Simulation summary

Calculations on trigonal SbI3 (biaxial ε_∥ = +3%, (0001) plane) with PBE+D3(BJ) yield a lowest zone-centre optic mode frequency (negative when imaginary) of 35.24 cm-1, an orientationally averaged electronic relative permittivity ε_r,∞ of 7.271 and a mean long-wavelength refractive index of 2.697. When unstrained SbI3 (R-3) is measured, the electronic permittivity is 4.4 (along c) and the refractive index is 2.78 (at 589 nm, 298 K).

Calculations on rhombohedral MoS2 (uniaxial strain ε = +3.6% along [11-20]) with LDA yield a lowest zone-centre optic mode frequency (negative when imaginary) of 287.8 cm-1.

Calculations on MgZnO2 in Pmc21 with PBE yield a lowest zone-centre optic mode frequency (negative when imaginary) of 101.4 cm-1, an orientationally averaged electronic relative permittivity ε_r,∞ of 3.688 and a mean long-wavelength refractive index of 1.920.

Calculations on fluorite-type PtSn2 (with the lattice vectors of PtIn2) with PET-OMat-S (machine-learned potential) yield a lowest zone-centre optic mode frequency (negative when imaginary) of 127.9 cm-1.

With PET-OMAD-S (machine-learned potential), we obtain for Pb2SSe in R-3m (+3% (11-20) biaxial strain, out-of-plane dimension fixed) a lowest zone-centre optic mode frequency (negative when imaginary) of -39.50 cm-1.

With PET-MAD-S 1.6 (machine-learned potential), we obtain for TaZr3Si3Ge in Pmm2 a lowest zone-centre optic mode frequency (negative when imaginary) of -127.1 cm-1.

With PET-OMat-S (machine-learned potential), we obtain for SrCaAsI in Pmm2 a lowest zone-centre optic mode frequency (negative when imaginary) of 35.17 cm-1.

Calculations on WMoSi4 in Cmmm (+3% (100) biaxial strain, out-of-plane dimension fixed) with LDA yield a lowest zone-centre optic mode frequency (negative when imaginary) of 163.4 cm-1.

With MACE-MPA-0+D3(BJ) (machine-learned potential), we obtain for ZrGeSi2O8 in C2 a lowest zone-centre optic mode frequency (negative when imaginary) of 74.85 cm-1.

Calculations on anatase-type ZrO2 in I41/amd (with the lattice vectors of SnO2) with PET-OMAD-S+D3(BJ) (machine-learned potential) yield a lowest zone-centre optic mode frequency (negative when imaginary) of 128.2 cm-1.

Calculations on MgCo3O4 in P3m1 with rigid-ion Morse (force field) (remark: not the ground state) yield a lowest zone-centre optic mode frequency (negative when imaginary) of 80.26 cm-1.

With PBEsol, we obtain for Na2MgSn in P63/mmc (+2% uniaxial strain along [0001], other dimensions held) a lowest zone-centre optic mode frequency (negative when imaginary) of 47.61 cm-1.

With r2SCAN, we obtain for an ultrathin sheet of Bi2SSeTe (+1.5% equibiaxial in-plane strain) a lowest zone-centre optic mode frequency (negative when imaginary) of 38.58 cm-1.

With PBE, we obtain for hexagonal-diamond Ge (uniaxial strain ε = -1.5% along [11-20]) a lowest zone-centre optic mode frequency (negative when imaginary) of 51.10 cm-1.

Calculations on CdSiCS in P3m1 with PBE yield a lowest zone-centre optic mode frequency (negative when imaginary) of 82.40 cm-1.

Calculations on CuSn in P4/mmm with PET-MAD-S 1.6 (machine-learned potential) yield a lowest zone-centre optic mode frequency (negative when imaginary) of 52.60 cm-1.

Calculations on an ultrathin sheet of BN (+2% equibiaxial in-plane strain) with GFN1-xTB (tight binding) yield a lowest zone-centre optic mode frequency (negative when imaginary) of 710.0 cm-1.

Calculations on ZrTiO4 in C2/m (biaxial ε_∥ = +0.75%, (010) plane) with PBEsol yield a lowest zone-centre optic mode frequency (negative when imaginary) of 108.9 cm-1.

With PBEsol, we obtain for a sheet of SnSc2Te4 a lowest zone-centre optic mode frequency (negative when imaginary) of 38.15 cm-1.

With CHGNet 0.3.0+D3(BJ) (machine-learned potential), we obtain for Nb2O5 in P21/m a lowest zone-centre optic mode frequency (negative when imaginary) of 84.71 cm-1.

With r2SCAN, we obtain for an ultrathin sheet of ZrSnS4 (+1.6% in-plane uniaxial strain perpendicular to the shortest lattice vector) a lowest zone-centre optic mode frequency (negative when imaginary) of 41.86 cm-1.

Calculations on Ba2ZnTeO6 in Fm-3m with PBEsol yield a lowest zone-centre optic mode frequency (negative when imaginary) of 112.9 cm-1.

With MACE-MPA-0 (machine-learned potential), we obtain for SrSc2NbO6 in Pmc21 a lowest zone-centre optic mode frequency (negative when imaginary) of 104.0 cm-1.

Calculations on In3GaSb4 in P-43m with PBE yield a lowest zone-centre optic mode frequency (negative when imaginary) of 34.10 cm-1.

Calculations on Bi2RuFeO6 in R3 with PET-OMat-S (machine-learned potential) yield a lowest zone-centre optic mode frequency (negative when imaginary) of 84.21 cm-1.

With PET-OMAD-S (machine-learned potential), we obtain for LiPbAlBi2 in Pmmm (remark: doubtful: it relaxed to a cell whose proportions differ from the given one's by over 8%) a lowest zone-centre optic mode frequency (negative when imaginary) of -25.97 cm-1.

With PET-OMat-S (machine-learned potential), we obtain for Ti3WCo8 in R3m a lowest zone-centre optic mode frequency (negative when imaginary) of -66.26 cm-1.

With PET-MAD-S 1.6 (machine-learned potential), we obtain for Li2CuBi in Fm-3m (at a pressure of 4 GPa) a lowest zone-centre optic mode frequency (negative when imaginary) of 34.19 cm-1.

With PBEsol+D3(BJ), we obtain for Hg2SSe in P3m1 a lowest zone-centre optic mode frequency (negative when imaginary) of 13.46 cm-1.

With PET-OMAD-S (machine-learned potential), we obtain for Mg2AsI in R3m (biaxial ε_∥ = +3%, (0001) plane) a lowest zone-centre optic mode frequency (negative when imaginary) of 37.54 cm-1.

With PET-OMat-S (machine-learned potential), we obtain for LaNbCoAu in Amm2 a lowest zone-centre optic mode frequency (negative when imaginary) of 69.36 cm-1.

With PBEsol, we obtain for B3Al5N8 in Pm a lowest zone-centre optic mode frequency (negative when imaginary) of 151.1 cm-1, an orientationally averaged electronic relative permittivity ε_r,∞ of 4.879 and a mean long-wavelength refractive index of 2.209.